Relaxed structures from a DFT study of interstitial Ar in Ga2O3 (R-3c)

They can include metastable forms and reference structures, such as a clean host or a free molecule. Learned potentials proposed many of the starting structures, and made any amorphous part.

A periodic cell (ArGa32O48, charge +2), relaxed in r2SCAN with forces of up to 0.30 eV/Å left:
81
Lattice="-4.9855 -8.6352 0 -9.971 0 0 -4.9855 -2.8784 -8.9624" pbc="T T T"
Ga -14.857 -8.655 -8.764
Ga -7.524 -4.308 -8.679
Ga -9.989 -8.655 -8.642
O -16.647 -8.198 -8.105
O -9.038 -10.129 -7.877
O -14.189 -7.078 -7.895
O -11.527 -5.859 -7.921
O -14.219 -4.512 -7.908
O -13.954 -10.075 -7.83
O -16.669 -9.606 -7.757
O -11.713 -8.785 -7.845
O -9.258 -7.048 -7.825
O -6.521 -5.704 -7.844
O -9.225 -4.423 -7.782
O -6.742 -2.761 -7.84
Ar -11.749 -3.258 -7.629
Ga -4.994 -2.926 -7.073
Ga -12.485 -7.234 -7.017
Ga -7.551 -7.026 -6.927
Ga -9.607 -2.856 -6.781
Ga -12.336 -10.022 -6.426
Ga -14.942 -5.79 -6.449
Ga -10.009 -5.771 -6.417
Ga -17.535 -10.004 -6.079
O -10.655 -10.206 -5.594
O -13.221 -8.519 -5.607
O -8.272 -8.417 -5.593
O -15.94 -7.212 -5.6
O -10.974 -7.206 -5.608
O -13.214 -5.896 -5.628
O -8.254 -5.862 -5.576
O -5.704 -4.202 -5.634
O -13.426 -2.918 -5.584
O -15.69 -10.285 -5.539
O -10.664 -4.223 -5.515
O -8.304 -2.807 -5.492
Ga -14.953 -8.653 -4.78
Ga -7.419 -4.338 -4.776
Ga -10.008 -8.616 -4.741
Ga -12.449 -4.372 -4.733
Ga -12.495 -7.209 -4.213
Ga -4.967 -2.902 -4.189
Ga -7.478 -7.209 -4.137
Ga -9.989 -2.928 -4.054
O -6.522 -8.679 -3.388
O -11.497 -8.643 -3.373
O -14.202 -7.36 -3.352
O -9.229 -7.356 -3.356
O -11.741 -5.668 -3.366
O -6.705 -5.655 -3.378
O -8.962 -4.386 -3.406
O -4.009 -4.347 -3.363
O -6.69 -3.056 -3.368
O -9.232 -1.32 -3.365
O -4.237 -1.32 -3.364
O -11.746 -3.024 -3.347
Ga -7.47 -1.477 -2.679
Ga -9.997 -5.789 -2.594
Ga -4.987 -5.79 -2.539
Ga -2.528 -1.455 -2.513
Ga -14.987 -8.679 -1.963
Ga -7.476 -4.421 -1.999
Ga -12.49 -4.328 -1.952
Ga -10.008 -8.675 -1.932
O -10.715 -4.469 -1.26
O -8.413 -2.904 -1.318
O -8.458 -5.84 -1.154
O -13.233 -8.88 -1.133
O -8.276 -8.795 -1.111
O -10.787 -7.112 -1.123
O -5.748 -7.113 -1.143
O -13.492 -5.752 -1.133
O -5.767 -4.504 -1.131
O -3.275 -2.776 -1.099
O -11.001 -1.457 -1.14
O -6.025 -1.529 -1.143
Ga -12.606 -7.234 -0.491
Ga -7.456 -7.245 -0.301
Ga -10.132 -2.947 -0.32
Ga -4.999 -2.943 -0.313
Ga -7.68 -1.898 -0.017

A periodic cell (ArGa32O48, charge +3, atomic moments summing to 0.9 μB), relaxed in r2SCAN with forces of up to 0.63 eV/Å left:
81
Lattice="-4.9855 -8.6352 0 -9.971 0 0 -4.9855 -2.8784 -8.9624" pbc="T T T"
Ga -14.934 -8.574 -8.654
Ga -12.476 -4.274 -8.71
Ga -10.015 -8.628 -8.632
Ga -7.505 -4.241 -8.56
O -13.987 -10.007 -7.857
O -11.727 -8.733 -7.865
O -16.735 -8.598 -7.932
O -14.201 -7.007 -7.862
O -9.129 -7.033 -7.912
O -6.595 -5.809 -7.928
O -11.483 -5.698 -7.858
O -14.201 -4.422 -7.859
O -11.74 -2.677 -7.875
O -6.72 -2.679 -7.864
O -8.999 -10.055 -7.806
O -9.258 -4.409 -7.827
Ga -12.455 -7.17 -7.092
Ga -9.998 -2.809 -7.131
Ga -5.001 -2.853 -7.032
Ga -7.519 -7.172 -6.814
Ga -12.425 -10.041 -6.455
Ga -14.986 -5.785 -6.487
Ga -17.47 -10.036 -6.446
Ga -9.98 -5.701 -6.437
O -10.925 -7.209 -5.704
O -13.242 -5.989 -5.683
O -5.731 -4.197 -5.712
O -8.359 -2.918 -5.727
O -15.707 -10.183 -5.635
O -10.708 -10.183 -5.597
O -13.25 -8.528 -5.643
O -8.216 -8.497 -5.561
O -15.955 -7.165 -5.579
O -8.264 -5.858 -5.569
O -10.771 -4.117 -5.625
O -13.436 -2.821 -5.62
Ga -12.606 -4.386 -5.119
Ga -14.985 -8.615 -4.785
Ga -9.964 -8.596 -4.788
Ga -7.376 -4.335 -4.79
Ga -9.665 -2.823 -4.429
Ga -12.522 -7.313 -4.307
Ga -4.974 -2.806 -4.19
Ga -7.473 -7.144 -4.1
O -11.451 -5.69 -3.711
O -4.015 -4.342 -3.619
O -11.495 -8.6 -3.389
O -14.221 -7.318 -3.391
O -6.694 -5.574 -3.363
O -8.964 -4.253 -3.395
O -6.707 -2.962 -3.404
O -9.22 -1.299 -3.412
O -6.529 -8.611 -3.33
O -9.215 -7.282 -3.334
O -4.235 -1.253 -3.329
Ar -11.658 -3.036 -3.199
O -12.397 -5.534 -2.666
Ga -4.91 -5.67 -2.569
Ga -7.493 -1.41 -2.563
Ga -9.86 -5.675 -2.49
Ga -2.661 -1.101 -2.312
Ga -14.978 -8.565 -1.954
Ga -10.09 -8.516 -1.954
Ga -7.423 -4.257 -1.971
O -13.253 -8.74 -1.153
O -8.213 -2.698 -1.157
O -5.77 -7.011 -1.147
O -10.792 -6.945 -1.147
O -8.446 -5.67 -1.127
O -10.678 -4.356 -1.09
O -5.715 -4.378 -1.15
O -3.292 -2.65 -1.073
O -11.004 -1.354 -1.102
O -6.003 -1.354 -1.133
O -8.375 -8.64 -1.016
O -13.563 -5.746 -0.943
Ga -12.475 -4.274 -0.567
Ga -12.515 -7.22 -0.294
Ga -7.476 -7.111 -0.309
Ga -9.91 -2.769 -0.323
Ga -5.058 -2.792 -0.316

A periodic cell (ArGa32O48), relaxed in r2SCAN with forces of up to 0.20 eV/Å left:
81
Lattice="-4.9855 -8.6352 0 -9.971 0 0 -4.9855 -2.8784 -8.9624" pbc="T T T"
Ga -14.903 -8.666 -8.684
Ga -12.439 -4.358 -8.674
Ga -9.88 -8.642 -8.531
Ga -7.433 -4.351 -8.531
O -8.97 -10.287 -8.05
O -9.22 -6.935 -7.953
O -13.891 -10.066 -7.862
O -16.663 -8.79 -7.911
O -11.616 -2.776 -7.937
O -11.638 -8.766 -7.773
O -14.187 -7.12 -7.795
O -11.482 -5.753 -7.817
O -6.463 -5.819 -7.753
O -14.166 -4.524 -7.841
O -9.181 -4.425 -7.79
O -6.678 -2.765 -7.784
Ga -12.439 -7.189 -7.004
Ga -7.529 -7.236 -7.015
Ga -4.952 -2.974 -7.002
Ga -9.902 -2.852 -7.02
Ga -17.476 -10.176 -6.751
Ga -12.413 -10.092 -6.398
Ga -14.968 -5.834 -6.375
Ga -9.942 -5.727 -6.443
O -8.709 -8.55 -6.292
O -15.553 -10.229 -5.719
O -13.414 -2.989 -5.72
O -13.15 -8.522 -5.575
O -10.98 -7.109 -5.598
O -13.24 -5.924 -5.573
O -8.203 -5.938 -5.56
O -10.715 -4.191 -5.58
O -5.718 -4.244 -5.572
O -8.396 -2.906 -5.594
O -10.678 -10.259 -5.544
O -15.991 -7.317 -5.496
Ga -10.029 -8.565 -4.913
Ga -12.451 -4.349 -4.782
Ga -7.455 -4.326 -4.77
Ga -14.843 -8.678 -4.734
Ar -7.579 -9.58 -4.564
Ga -12.44 -7.177 -4.165
Ga -9.94 -2.911 -4.203
Ga -4.979 -2.9 -4.129
Ga -7.33 -7.08 -4
O -11.427 -8.637 -3.398
O -9.12 -7.421 -3.447
O -11.646 -5.633 -3.351
O -8.949 -4.359 -3.372
O -3.935 -4.32 -3.357
O -6.731 -3.008 -3.358
O -9.211 -1.327 -3.37
O -14.132 -7.302 -3.325
O -6.622 -5.543 -3.313
O -11.63 -3.013 -3.275
O -6.39 -8.458 -2.999
O -4.294 -1.515 -3.034
Ga -9.904 -5.804 -2.563
Ga -7.455 -1.44 -2.567
Ga -4.904 -5.732 -2.451
Ga -2.426 -1.477 -2.265
Ga -9.927 -8.717 -1.95
Ga -12.374 -4.32 -1.942
Ga -7.433 -4.304 -1.922
Ga -14.911 -8.593 -1.829
O -13.151 -8.806 -1.188
O -10.648 -7.102 -1.189
O -8.395 -5.79 -1.146
O -13.372 -5.737 -1.114
O -10.652 -4.484 -1.099
O -5.702 -4.424 -1.132
O -8.224 -2.773 -1.119
O -5.981 -1.454 -1.074
O -8.217 -8.785 -1.017
O -5.666 -6.994 -1.018
O -3.134 -2.794 -1.001
O -10.882 -1.441 -0.989
Ga -12.4 -7.22 -0.446
Ga -7.41 -7.201 -0.265
Ga -9.921 -2.923 -0.251
Ga -4.954 -2.872 -0.332

A periodic cell (ArGa32O48), relaxed in r2SCAN with forces of up to 0.14 eV/Å left:
81
Lattice="-4.9855 -8.6352 0 -9.971 0 0 -4.9855 -2.8784 -8.9624" pbc="T T T"
Ar -10.004 -11.262 -8.943
Ga -12.456 -4.328 -8.651
Ga -14.961 -8.596 -8.638
Ga -9.908 -8.506 -8.562
Ga -7.532 -4.298 -8.615
O -11.666 -8.801 -7.876
O -13.991 -10.042 -7.834
O -16.667 -8.707 -7.808
O -14.185 -7.056 -7.817
O -9.175 -6.966 -7.801
O -11.476 -5.764 -7.827
O -6.477 -5.704 -7.834
O -9.267 -4.411 -7.82
O -11.761 -2.722 -7.834
O -14.109 -4.489 -7.654
O -8.953 -9.821 -7.515
O -6.887 -2.849 -7.549
Ga -12.442 -7.203 -7.017
Ga -7.453 -7.141 -6.973
Ga -10 -2.848 -7.014
Ga -4.986 -2.876 -6.692
Ga -12.489 -10.101 -6.389
Ga -14.906 -5.739 -6.392
Ga -9.972 -5.716 -6.398
Ga -17.461 -9.997 -6.339
O -15.717 -10.195 -5.626
O -13.197 -8.497 -5.633
O -10.934 -7.186 -5.607
O -15.926 -7.146 -5.604
O -8.236 -5.834 -5.597
O -10.757 -4.172 -5.592
O -10.767 -10.194 -5.475
O -8.211 -8.411 -5.503
O -13.184 -5.898 -5.543
O -5.703 -4.202 -5.466
O -8.523 -2.859 -5.522
O -13.432 -2.829 -5.466
Ga -14.95 -8.613 -4.891
Ga -7.502 -4.282 -4.757
Ga -9.958 -8.598 -4.741
Ga -12.461 -4.319 -4.731
Ga -12.448 -7.179 -4.173
Ga -9.991 -2.872 -4.163
Ga -7.479 -7.15 -4.135
Ga -4.985 -2.859 -4.018
O -6.522 -8.697 -3.479
O -11.434 -8.596 -3.382
O -14.22 -7.286 -3.431
O -6.772 -5.525 -3.411
O -11.728 -3.036 -3.365
O -9.18 -1.279 -3.433
O -9.199 -7.286 -3.296
O -11.726 -5.629 -3.3
O -9.021 -4.277 -3.31
O -4.01 -4.324 -3.275
O -6.737 -2.966 -3.289
O -4.219 -1.276 -3.29
Ga -9.981 -5.721 -2.503
Ga -5.056 -5.738 -2.53
Ga -2.485 -1.468 -2.516
Ga -7.451 -1.378 -2.53
Ga -14.997 -8.636 -2.226
Ga -9.953 -8.606 -1.902
Ga -12.496 -4.334 -1.889
Ga -7.494 -4.267 -1.912
O -6.034 -6.991 -1.511
O -13.061 -8.707 -1.282
O -10.964 -1.554 -1.273
O -8.206 -8.757 -1.06
O -10.694 -7.042 -1.084
O -8.501 -5.672 -1.091
O -10.768 -4.451 -1.083
O -5.75 -4.419 -1.073
O -3.267 -2.754 -1.083
O -8.261 -2.7 -1.074
O -5.94 -1.422 -1.094
O -13.507 -5.806 -1.036
Ga -12.401 -7.179 -0.255
Ga -7.531 -7.112 -0.327
Ga -9.999 -2.884 -0.275
Ga -4.995 -2.843 -0.269

A periodic cell (ArGa76O114), relaxed in r2SCAN with forces of up to 0.10 eV/Å left:
191
Lattice="7.4783 10.0743 4.4812 12.4638 -1.4392 -4.4812 -4.9855 11.5135 -4.4812" pbc="T T T"
O 8.471 11.498 -7.865
O 8.229 8.517 -7.844
O 5.734 10.213 -7.825
Ga 7.474 10.082 -7.013
Ga 9.981 14.302 -6.713
Ga 7.466 7.216 -6.425
Ga 4.967 11.523 -6.415
Ga 9.986 11.477 -6.421
O 9.22 4.458 -5.602
O 6.499 5.765 -5.602
O 11.414 5.881 -5.648
O 4.236 7.083 -5.607
O 9.182 7.082 -5.597
O 1.734 8.8 -5.633
O 6.71 8.776 -5.594
O 11.702 8.788 -5.613
O 3.995 10.083 -5.591
O 8.982 10.065 -5.607
O 1.721 11.397 -5.611
O 6.722 11.399 -5.613
O 11.723 11.378 -5.583
O 4.201 13.083 -5.599
O 6.411 14.407 -5.503
O 11.519 14.414 -5.509
O 9.203 15.692 -5.535
O 9.297 12.984 -5.412
Ga 12.377 4.459 -4.974
Ga 7.477 4.316 -4.782
Ga 4.976 8.646 -4.769
Ga 9.969 8.632 -4.787
Ga -0.025 8.653 -4.847
Ga 12.486 12.94 -4.755
Ga 2.481 12.958 -4.781
Ga 7.473 12.962 -4.784
Ga 9.979 17.273 -4.763
Ga 4.988 5.759 -4.203
Ga 9.933 5.77 -4.182
Ga -2.505 10.095 -4.204
Ga 2.481 10.09 -4.197
Ga 7.466 10.072 -4.183
Ga 12.463 10.068 -4.191
Ga 4.974 14.385 -4.164
Ga 12.463 18.726 -4.155
Ga 12.403 1.427 -4.123
Ga 9.979 14.38 -4.041
O 13.269 5.537 -3.475
O 3.236 5.646 -3.459
O 0.715 7.451 -3.514
O 8.437 -0.002 -3.363
O 10.659 1.302 -3.353
O 8.23 3.017 -3.369
O 5.977 4.322 -3.393
O 10.971 4.323 -3.405
O 8.216 5.64 -3.364
O 10.739 7.315 -3.371
O 3.454 8.637 -3.352
O 8.456 8.631 -3.365
O 13.448 8.615 -3.376
O -1.542 8.673 -3.391
O 5.727 9.935 -3.362
O 10.725 9.933 -3.373
O 0.748 9.998 -3.373
O 3.243 11.648 -3.356
O 13.235 11.633 -3.361
O -1.736 11.65 -3.373
O 0.986 12.974 -3.366
O 3.245 14.271 -3.356
O 13.247 14.26 -3.355
O 5.723 15.977 -3.371
O 15.711 15.973 -3.367
O 8.455 17.283 -3.376
O 10.716 18.593 -3.354
O 5.713 7.321 -3.338
O 8.205 11.625 -3.347
O 5.952 12.936 -3.345
O 10.983 12.936 -3.313
O -1.703 14.242 -3.264
O 8.215 14.267 -3.336
O 10.736 15.973 -3.331
O 13.455 17.279 -3.349
O 13.058 2.677 -2.867
Ga 12.48 7.148 -2.567
Ga -2.504 7.233 -2.561
Ga 2.423 7.218 -2.594
Ga 9.951 11.489 -2.556
Ga 5 2.894 -2.543
Ga 9.957 2.895 -2.526
Ga 7.464 7.21 -2.532
Ga 4.976 11.499 -2.533
Ga 14.971 11.53 -2.537
Ga 0 11.551 -2.543
Ga 2.479 15.837 -2.544
Ga 12.489 15.828 -2.538
Ga 7.453 15.855 -2.539
Ga 9.951 20.161 -2.544
Ga 2.463 4.285 -2.247
Ga 4.977 0.025 -1.96
Ga 12.444 4.245 -1.95
Ga 7.462 4.329 -1.951
Ga 9.984 8.621 -1.956
Ga 0.004 8.702 -2.013
Ga 2.502 12.969 -1.951
Ga 4.966 17.27 -1.965
Ga 4.949 8.606 -1.936
Ga 14.961 8.654 -1.943
Ga 12.473 12.926 -1.94
Ga 7.445 12.953 -1.948
Ga 17.46 12.959 -1.934
Ga 0.026 17.32 -1.875
Ga 9.979 17.301 -1.945
O 1.353 5.924 -1.733
O 1.521 2.778 -1.293
O 4.273 4.207 -1.22
O 11.726 5.859 -1.173
O 13.989 7.167 -1.172
O 9.216 12.793 -1.184
O 11.722 14.521 -1.159
O 8.98 15.855 -1.156
O 6.697 17.145 -1.159
O 6.493 20.167 -1.153
O 4.218 1.585 -1.113
O 6.5 2.881 -1.126
O -0.727 4.19 -1.065
O 9.195 4.203 -1.145
O 6.716 5.899 -1.119
O 3.92 7.14 -1.074
O 8.992 7.193 -1.131
O 1.729 8.519 -1.118
O 6.7 8.508 -1.13
O 11.723 8.486 -1.141
O 16.692 8.527 -1.107
O 4.222 10.191 -1.12
O 9.216 10.183 -1.134
O 14.201 10.207 -1.125
O 1.512 11.536 -1.125
O 6.481 11.512 -1.111
O 11.488 11.484 -1.135
O 16.467 11.526 -1.121
O 4.227 12.825 -1.109
O 14.205 12.819 -1.124
O 1.74 14.532 -1.124
O 6.698 14.536 -1.14
O 4.002 15.834 -1.116
O 1.753 17.155 -1.116
O 4.227 18.844 -1.141
O 16.729 5.939 -1.039
Ga 9.962 14.383 -0.444
Ga 2.473 1.436 -0.314
Ga 9.978 5.749 -0.316
Ga 2.481 10.112 -0.316
Ga 7.473 10.07 -0.305
Ga 12.465 10.061 -0.306
Ga 17.431 10.081 -0.289
Ga 4.99 14.401 -0.292
Ga 2.506 18.73 -0.289
Ga 5.01 5.754 -0.248
Ar 2.185 4.731 0.024
Ga 4.973 2.88 0.285
Ga 7.496 7.203 0.29
Ga 12.465 7.194 0.265
Ga 4.984 11.52 0.299
Ga 9.97 11.498 0.261
Ga 14.953 11.517 0.298
Ga 2.507 15.837 0.291
Ga 7.496 15.847 0.304
Ga 2.594 7.326 0.402
O 8.426 14.271 0.923
O 10.773 13.072 1.017
O 5.728 4.449 1.114
O 8.455 5.751 1.112
O 5.798 7.112 1.134
O 10.726 7.068 1.083
O 8.242 8.767 1.106
O 13.213 8.766 1.092
O 3.302 8.855 1.15
O 5.971 10.093 1.13
O 10.952 10.079 1.109
O 3.244 11.408 1.112
O 8.228 11.355 1.076
O 13.216 11.39 1.119
O 5.74 13.092 1.14
O 3.491 14.409 1.125
O 5.771 15.717 1.149
O 3.598 5.952 1.354
Ga 9.974 8.634 1.923
Ga 7.476 12.912 1.931
Ga 5.032 8.657 1.988
Ga 7.489 10.086 2.527
O 9.218 9.934 3.348
O 6.515 8.663 3.377
O 6.711 11.649 3.375

A periodic cell (ArGa76O114, charge +2), relaxed in r2SCAN with forces of up to 0.14 eV/Å left:
191
Lattice="7.4783 10.0743 4.4812 12.4638 -1.4392 -4.4812 -4.9855 11.5135 -4.4812" pbc="T T T"
O 8.316 9.08 -8.071
O 5.707 10.223 -7.823
O 8.461 11.58 -7.842
O 8.229 7.679 -7.743
Ga 7.398 10.271 -6.927
Ga 9.942 11.502 -6.456
Ga 4.928 11.536 -6.429
Ga 7.424 7.29 -6.033
O 6.532 5.739 -5.589
O 4.251 7.067 -5.607
O 1.742 8.753 -5.596
O 11.712 8.764 -5.597
O 6.67 8.867 -5.581
O 3.985 10.08 -5.6
O 8.962 10.075 -5.581
O 11.654 11.326 -5.619
O 1.731 11.374 -5.623
O 6.67 11.434 -5.565
O 4.217 13.1 -5.608
O 9.201 13.075 -5.602
O 6.49 14.405 -5.584
O 11.452 14.386 -5.617
O 9.213 15.697 -5.59
O 9.315 4.431 -5.513
O 11.656 5.839 -5.471
O 9.264 7.015 -5.519
Ga 0.026 8.603 -4.776
Ga 2.478 12.948 -4.817
Ga 12.299 12.885 -4.799
Ga 7.472 12.978 -4.756
Ga 9.973 17.267 -4.779
Ga 7.518 4.284 -4.722
Ga 12.534 4.307 -4.721
Ga 4.925 8.652 -4.737
Ga 9.996 8.658 -4.744
Ga -2.381 10.101 -4.295
Ga 12.456 1.467 -4.204
Ga 4.986 5.755 -4.193
Ga 12.479 10.048 -4.184
Ga 2.487 10.078 -4.204
Ga 4.988 14.392 -4.187
Ga 9.932 14.404 -4.191
Ga 12.433 18.712 -4.162
Ga 7.479 10.097 -4.121
Ga 9.982 5.757 -4.039
O 8.448 0.005 -3.36
O 10.725 1.319 -3.365
O 8.241 3.005 -3.351
O 13.224 3.013 -3.351
O 5.976 4.323 -3.37
O 3.258 5.627 -3.375
O 5.761 7.33 -3.385
O 3.47 8.639 -3.354
O 8.45 8.621 -3.376
O 13.459 8.626 -3.356
O 10.73 9.941 -3.358
O 0.764 9.951 -3.365
O 3.264 11.631 -3.383
O 13.215 11.633 -3.384
O -1.716 11.658 -3.401
O 0.977 12.913 -3.428
O 10.918 12.952 -3.373
O 3.242 14.244 -3.391
O 13.201 14.211 -3.417
O -1.733 14.259 -3.374
O 10.701 15.953 -3.364
O 13.375 17.223 -3.428
O 10.708 18.575 -3.355
O 10.982 4.32 -3.321
O 8.226 5.632 -3.33
O 13.261 5.626 -3.32
O 0.761 7.327 -3.342
O 10.742 7.339 -3.316
O -1.492 8.655 -3.348
O 5.737 9.948 -3.342
O 8.23 11.658 -3.346
O 5.961 12.965 -3.347
O 8.213 14.272 -3.349
O 5.719 15.965 -3.338
O 8.448 17.272 -3.349
Ar 15.684 15.467 -3.151
Ga 2.486 15.826 -2.693
Ga 4.988 2.883 -2.556
Ga -0.011 11.529 -2.551
Ga 12.442 15.817 -2.589
Ga 9.98 2.88 -2.526
Ga 14.952 2.865 -2.542
Ga 2.514 7.18 -2.527
Ga 7.471 7.208 -2.499
Ga 12.488 7.196 -2.513
Ga 4.995 11.518 -2.527
Ga 9.968 11.511 -2.528
Ga 14.95 11.471 -2.518
Ga 7.465 15.845 -2.528
Ga 9.956 20.146 -2.546
Ga -2.101 7.218 -2.297
Ga 4.987 0.003 -1.973
Ga 2.505 4.32 -1.957
Ga 2.494 12.865 -2.021
Ga 12.479 12.945 -1.959
Ga -0.04 17.256 -1.975
Ga 7.475 4.322 -1.927
Ga 12.471 4.325 -1.913
Ga 4.987 8.646 -1.93
Ga 9.986 8.638 -1.927
Ga 14.965 8.62 -1.934
Ga 0.134 8.719 -1.925
Ga 17.48 12.932 -1.918
Ga 7.48 12.965 -1.934
Ga 4.963 17.258 -1.943
Ga 9.978 17.263 -1.949
O 1.541 14.37 -1.314
O 4.232 1.572 -1.152
O 11.733 14.533 -1.155
O 6.521 20.114 -1.152
O 1.517 2.892 -1.136
O 6.496 2.883 -1.135
O -0.727 4.211 -1.108
O 4.235 4.184 -1.142
O 9.213 4.201 -1.113
O 1.772 5.891 -1.114
O 6.723 5.894 -1.112
O 11.712 5.892 -1.102
O 16.689 5.881 -1.137
O 4.03 7.194 -1.125
O 8.992 7.205 -1.114
O 13.982 7.196 -1.106
O 1.811 8.514 -1.107
O 6.723 8.516 -1.119
O 11.718 8.506 -1.112
O 16.694 8.503 -1.103
O 4.245 10.211 -1.113
O 9.214 10.207 -1.128
O 14.208 10.204 -1.126
O 1.506 11.482 -1.133
O 6.498 11.531 -1.113
O 11.49 11.52 -1.141
O 16.476 11.512 -1.124
O 4.212 12.808 -1.138
O 9.22 12.832 -1.127
O 14.226 12.837 -1.139
O 6.717 14.53 -1.099
O 3.945 15.762 -1.137
O 8.986 15.835 -1.116
O 1.719 17.038 -1.14
O 6.692 17.131 -1.097
O 4.176 18.82 -1.111
Ga 2.342 18.692 -0.493
Ga 2.498 1.461 -0.324
Ga 4.981 5.746 -0.313
Ga 9.977 5.766 -0.291
Ga 2.526 10.084 -0.272
Ga 7.48 10.092 -0.297
Ga 12.468 10.079 -0.309
Ga 17.457 10.072 -0.291
Ga 4.991 14.354 -0.309
Ga 9.985 14.396 -0.311
Ga 2.293 15.375 -0.013
Ga 4.977 2.859 0.266
Ga 2.518 7.201 0.311
Ga 7.468 7.213 0.286
Ga 12.466 7.196 0.306
Ga 4.994 11.514 0.303
Ga 9.979 11.527 0.285
Ga 14.96 11.511 0.297
Ga 7.492 15.823 0.295
O 3.439 14.295 1.044
O 5.726 4.445 1.076
O 3.478 5.744 1.113
O 8.454 5.774 1.118
O 5.754 7.064 1.142
O 10.718 7.064 1.127
O 3.266 8.765 1.129
O 8.227 8.77 1.109
O 13.219 8.768 1.114
O 5.977 10.085 1.124
O 10.97 10.08 1.083
O 3.262 11.365 1.127
O 8.236 11.403 1.097
O 13.225 11.392 1.102
O 5.743 13.104 1.126
O 10.738 13.094 1.094
O 8.471 14.399 1.118
O 5.76 15.728 1.18
Ga 4.991 8.647 1.946
Ga 9.97 8.652 1.88
Ga 7.498 12.966 1.937
Ga 7.505 10.109 2.521
O 9.283 9.989 3.243
O 6.482 8.682 3.344
O 6.729 11.657 3.36
